compound & symmetry & case & functional & remark & result & observed \\
\hline
Nb-Fe-In compound NbFe$_2$In & Fm-3m & - & r2SCAN & - & lowest zone-center optical phonon frequency (negative if imaginary) 196.4 1/cm & - \\
Be4IrIn & F-43m & - & PET-OMAD-S (machine-learned potential) & - & lowest zone-center optical phonon frequency (negative if imaginary) 163.9 1/cm; mean κ$_{lat}$ (T = 300 K) 7.956 W m⁻¹ K⁻¹; κ$_l$,avg (300 K, no isotope scattering) 7.973 W m⁻¹ K⁻¹ & - \\
chromium iron cobalt germanide (CrFeCoGe) & F-43m & - & r2SCAN & doubtful: the cells may be in different spin or electronic states, so their differences needn't come from the stated change & lowest zone-center optical phonon frequency (negative if imaginary) 191.3 1/cm & - \\
ordered Cd$_{0.5}$Zn$_{0.5}$Sn$_{0.5}$Ge$_{0.5}$Se$_2$ & Pm & - & PBEsol & - & lowest zone-center optical phonon frequency (negative if imaginary) 42.59 1/cm & - \\
Sr2Sb2O7 & Imma & - & r2SCAN & - & lowest zone-center optical phonon frequency (negative if imaginary) 60.39 1/cm; average high-frequency dielectric constant 3.696; directionally averaged long-wavelength refractive index 1.922 & - \\
wurtzite ZnTe & P6$_3$mc & +3% (11-20) biaxial strain & PBEsol & - & lowest zone-center optical phonon frequency (negative if imaginary) 42.48 1/cm & - \\
niobium cadmium chloride (NbCdCl$_4$) & C2/m & - & HSE06+D3(BJ) & - & lowest zone-center optical phonon frequency (negative if imaginary) 25.15 1/cm & - \\
AuInTe2 & I-42d & - & PBEsol & - & lowest zone-center optical phonon frequency (negative if imaginary) 21.87 1/cm; mean κ$_{lat}$ (T = 300 K) 0.647 W m⁻¹ K⁻¹; basal-plane (⊥ c) lattice thermal conductivity at room temperature 0.663 W m⁻¹ K⁻¹; κ$_l$,avg (300 K, no isotope scattering) 0.647 W m⁻¹ K⁻¹ & - \\
Ga3As3Te4Se2 & P-1 & - & PET-OMAD-S (machine-learned potential) & - & lowest zone-center optical phonon frequency (negative if imaginary) -29.19 1/cm & - \\
K2RbScI6 & R3 & on the lattice of K2RbYI6 & SevenNet-l3i5 (machine-learned potential) & - & lowest zone-center optical phonon frequency (negative if imaginary) 22.36 1/cm & - \\
iron tantalum fluoride (FeTaF$_6$) & Fm-3m & - & PBEsol & - & lowest zone-center optical phonon frequency (negative if imaginary) 39.45 1/cm & - \\
BaCaCu4Si4 & Cmmm & on the lattice of BaCaAu4Si4 & HSE06 & - & lowest zone-center optical phonon frequency (negative if imaginary) 42.36 1/cm & - \\
InSbSe$_3$ & Cmc2$_1$ & +3% [100] uniaxial strain, lateral dimensions fixed & rVV10 & - & lowest zone-center optical phonon frequency (negative if imaginary) 28.66 1/cm & - \\
HfZrMoIr & F-43m & - & r2SCAN & - & lowest zone-center optical phonon frequency (negative if imaginary) 138.5 1/cm; electron-phonon interaction constant lambda 0.669; electronic MFP λ$_e$ (T = 300 K) 9.124 nm & - \\
hcp Fe & P63/mmc & - & PET-OMat-S (machine-learned potential) & - & lowest zone-center optical phonon frequency (negative if imaginary) 253.9 1/cm & - \\
BeCdSi2As4 & I-4 & - & PET-OMAD-S (machine-learned potential) & - & lowest zone-center optical phonon frequency (negative if imaginary) 71.10 1/cm & - \\
HgTe & F-43m & +2.4% biaxial strain in the (001) plane & WC & - & lowest zone-center optical phonon frequency (negative if imaginary) 115.7 1/cm & - \\
yttrium scandium silicide (YScSi$_2$) & Amm2 & - & SevenNet-0 (machine-learned potential) & - & lowest zone-center optical phonon frequency (negative if imaginary) 113.0 1/cm & - \\
sodium iridium selenide (NaIrSe$_2$) & P-3m1 & - & LDA & - & lowest zone-center optical phonon frequency (negative if imaginary) 127.2 1/cm & - \\
CuAl4 & R-3m & - & PBEsol & - & lowest zone-center optical phonon frequency (negative if imaginary) 89.96 1/cm; e-ph resistivity at room temperature (I ∥ ab) 5.141 μΩ cm; phonon-limited resistivity along the c axis at room temperature 6.079 μΩ cm; electron-phonon interaction constant lambda 0.409; electronic MFP λ$_e$ (T = 300 K) 15.84 nm & - \\
K2SCl4 & I4/mmm & - & SevenNet-l3i5 (machine-learned potential) & - & lowest zone-center optical phonon frequency (negative if imaginary) 34.79 1/cm & - \\
YScZnAg & F-43m & - & vdW-DF3-opt1 & - & lowest zone-center optical phonon frequency (negative if imaginary) 84.19 1/cm & - \\
NaAlSiO$_4$ & I-4 & - & PET-MAD-S 1.6 (machine-learned potential) & - & lowest zone-center optical phonon frequency (negative if imaginary) 135.5 1/cm; mean κ$_{lat}$ (T = 300 K) 5.866 W m⁻¹ K⁻¹; basal-plane (⊥ c) lattice thermal conductivity at room temperature 6.595 W m⁻¹ K⁻¹; lattice thermal conductivity in the c direction at room temperature 4.409 W m⁻¹ K⁻¹; κ$_l$,avg (300 K, no isotope scattering) 5.871 W m⁻¹ K⁻¹ & NaAlSiO4 (nepheline, P63): thermal conductivity 1.75 W/(m K) (295 K), thermal conductivity 1.73 W/(m K) (295 K) \\
hexagonal MoTe$_2$ & - & - & r2SCAN+rVV10 & - & lowest zone-center optical phonon frequency (negative if imaginary) 23.61 1/cm; mean κ$_{lat}$ (T = 300 K) 18.73 W m⁻¹ K⁻¹; basal-plane (⊥ c) lattice thermal conductivity at room temperature 26.86 W m⁻¹ K⁻¹; κ$_l$,avg (300 K, no isotope scattering) 20.01 W m⁻¹ K⁻¹ & thermal conductivity 19 W/(m K) (single crystal, in the basal plane, 300 K, beam-offset TDTR) \\